{"formula": "BaGeZr2O6", "sg": "Pmm2", "xc": "SevenNet-l3i5 (machine-learned potential)", "volume [Å³ per atom]": 15.2}
{"formula": "cubic K3Bi", "case": "+1% [110] uniaxial strain", "xc": "rev-vdW-DF2", "volume [Å³ per atom]": 40.8, "experiment": "unstrained K3Bi (P63/mmc): volume 45.17 Å³/atom (diffraction)"}
{"formula": "TiSiO4", "sg": "Cmmm", "case": "ε_biax = -1% in the (001) plane", "xc": "rigid-ion Morse (force field)", "volume [Å³ per atom]": 9.3}
{"formula": "PtNiSi2", "sg": "Pmn21", "case": "+3% biaxial strain in the (010) plane", "xc": "MACE-MPA-0 (machine-learned potential)", "volume [Å³ per atom]": 14.2}
{"formula": "BiRuFe2O6", "sg": "R3", "xc": "PBEsol", "remark": "doubtful", "volume [Å³ per atom]": 11.3}
{"formula": "half-Heusler TiNiGe", "sg": "F-43m", "xc": "MACE-MPA-0+D3(BJ) (machine-learned potential)", "volume [Å³ per atom]": 14.6}
{"formula": "GeSi3", "sg": "R3m", "xc": "PBE", "volume [Å³ per atom]": 21.2}
{"formula": "ordered Mg0.5Cd0.5In2S4", "sg": "F-43m", "xc": "PET-OMAD-S (machine-learned potential)", "volume [Å³ per atom]": 22.5}
{"formula": "MnFeNi", "sg": "I4mm", "case": "+2.25% [001] uniaxial strain", "xc": "MEAM (force field)", "remark": "not the ground state", "volume [Å³ per atom]": 11.8}
{"formula": "CO2", "sg": "C2/c", "xc": "PET-OMat-S (machine-learned potential)", "volume [Å³ per atom]": 7.2, "experiment": "CO2 (Pa-3): volume 14.82 Å³/atom (150 K, diffraction)"}
{"formula": "AgCu2Sn", "sg": "Amm2", "case": "ε_biax = +2% in the (100) plane", "xc": "PBEsol", "volume [Å³ per atom]": 15.7}
{"formula": "In4AsSb3", "sg": "Cmmm", "xc": "PBEsol", "volume [Å³ per atom]": 25.0}